Calculated properties

TiNiSi2 in P4/mmm | PBEsol | lattice parameter a: 3.777 Å | c: 3.501 Å | ρ: 5.412 g/cm3 | mean NN distance: 2.575 Å | shortest Ni–neighbor distance in the first coordination shell: 2.575 Å | longest center-to-vertex distance in the Ni coordination polyhedron: 2.670 Å
CaCu2Si2 in I4/mmm, at 8 GPa | LDA | lattice parameter a: 3.878 Å | c: 9.570 Å | ρ: 5.153 g/cm3 | mean NN distance: 2.433 Å | shortest Ca–neighbor distance in the first coordination shell: 2.972 Å | longest center-to-vertex distance in the Ca coordination polyhedron: 3.080 Å; vs measured: CaCu2Si2 (ThCr2Si2 type, I4/mmm) at ambient pressure: a = 4.04, c = 10 Å
BaCuHfO4 in I4mm, at 8 GPa | PBEsol | lattice parameter a: 3.730 Å | c: 12.60 Å | ρ: 8.399 g/cm3 | mean NN distance: 2.052 Å | average Hf-site bond length (4 nearest neighbors): 2.079 Å
GeF2 in P212121, +1.5% uniaxial strain along [001] | rev-vdW-DF2 | lattice parameter a: 4.562 Å | lattice parameter b: 5.169 Å | c: 8.075 Å | ρ: 3.859 g/cm3 | mean NN distance: 1.906 Å | shortest F–neighbor distance in the first coordination shell: 1.898 Å; vs measured: GeF2 (P212121): a = 4.682, b = 5.158, c = 8.312 Å (diffraction, on the paper's own axes); unstrained GeF2 (orthorhombic, P212121): density 3.64 g/cm³ (298 K)
In6Se7 in P21/m | PBEsol | lattice parameter a: 9.395 Å | lattice parameter b: 4.065 Å | c: 17.47 Å | ρ: 6.287 g/cm3 | mean NN distance: 2.718 Å | angle between the a and c axes of the conventional cell: 100.6 °; vs measured: a = 9.433, b = 4.068 Å (300 K, powder X-ray diffraction, on the paper's own axes)
Cu2FeSiTe4 in Fmm2, +1.6% biaxial strain in the (001) plane | PBEsol | lattice parameter a: 8.442 Å | lattice parameter b: 8.468 Å | c: 11.49 Å | ρ: 5.836 g/cm3 | mean NN distance: 2.545 Å | shortest Cu–neighbor distance in the first coordination shell: 2.535 Å
WMo2VS8 in Pmm2 | PBE+D3(BJ) | lattice parameter a: 3.150 Å | lattice parameter b: 11.86 Å | c: 5.462 Å | ρ: 5.559 g/cm3 | mean NN distance: 2.378 Å | shortest S–neighbor distance in the first coordination shell: 2.342 Å
NaSn2As2 in R-3m, -1.5% biaxial strain in the (0001) plane | r2SCAN | lattice parameter a: 3.967 Å | c: 27.88 Å | ρ: 5.378 g/cm3 | mean NN distance: 2.750 Å | shortest Sn–neighbor distance in the first coordination shell: 2.670 Å | longest center-to-vertex distance in the Sn coordination polyhedron: 2.670 Å; vs measured: unstrained NaSn2As2 (rhombohedral layered Zintl phase, R-3m): a = 4, c = 27.562 Å (hexagonal setting, powder XRD)
orthorhombic NiSi in Pnma, -1.2% biaxial strain in the (001) plane | PBEsol | lattice parameter a: 5.021 Å | lattice parameter b: 3.335 Å | c: 5.576 Å | ρ: 6.174 g/cm3 | mean NN distance: 2.255 Å | shortest Ni–neighbor distance in the first coordination shell: 2.255 Å; vs measured: NiSi (Pnma): a = 5.18, b = 3.34, c = 5.62 Å (diffraction, on the paper's own axes); unstrained NiSi (Pnma): density 5.92 g/cm³
Ge5SiN8 in R-3m | PBE | lattice parameter a: 5.827 Å | c: 14.25 Å | ρ: 5.984 g/cm3 | mean NN distance: 1.930 Å | shortest Si–neighbor distance in the first coordination shell: 1.936 Å | longest center-to-vertex distance in the Si coordination polyhedron: 1.936 Å
Cu4In3GaO8 in P2/m, +1% uniaxial strain along [100] | PBEsol | lattice parameter a: 5.650 Å | lattice parameter b: 3.212 Å | c: 11.50 Å | ρ: 6.336 g/cm3 | mean NN distance: 1.904 Å | shortest Ga–neighbor distance in the first coordination shell: 2.008 Å
SmB5P in P4mm | PBE | lattice parameter a: 4.238 Å | c: 4.535 Å | ρ: 4.798 g/cm3 | mean NN distance: 1.864 Å | shortest P–neighbor distance in the first coordination shell: 1.830 Å | longest center-to-vertex distance in the P coordination polyhedron: 2.013 Å
TiSiC2 in R3m, +3.6% uniaxial strain along [0001] | PBEsol | lattice parameter a: 3.147 Å | c: 16.56 Å | ρ: 3.506 g/cm3 | mean NN distance: 1.944 Å | shortest Ti–neighbor distance in the first coordination shell: 2.002 Å | longest center-to-vertex distance in the Ti coordination polyhedron: 2.132 Å
HfSnS4 in P-3m1, +2.4% biaxial strain in the (0001) plane | PBE+D3(BJ) | lattice parameter a: 3.724 Å | c: 11.43 Å | ρ: 5.147 g/cm3 | mean NN distance: 2.582 Å | shortest Sn–neighbor distance in the first coordination shell: 2.598 Å | longest center-to-vertex distance in the Sn coordination polyhedron: 2.598 Å
monoclinic HfO2 in P21/c, +1% biaxial strain in the (001) plane | PBE | lattice parameter a: 5.192 Å | lattice parameter b: 5.242 Å | c: 5.285 Å | ρ: 9.873 g/cm3 | mean NN distance: 2.095 Å | shortest Hf–neighbor distance in the first coordination shell: 2.062 Å; vs measured: HfO2 (P21/c): a = 5.116, b = 5.172, c = 5.295 Å (on the paper's own axes); unstrained HfO2 (monoclinic, baddeleyite type, P21/c): density 10.108 g/cm³ (298 K, X-ray density)
Ga8P3As5 in P2, -1.5% uniaxial strain along [100] | r2SCAN | lattice parameter a: 7.780 Å | lattice parameter b: 5.617 Å | c: 8.800 Å | ρ: 4.933 g/cm3 | mean NN distance: 2.387 Å | shortest P–neighbor distance in the first coordination shell: 2.358 Å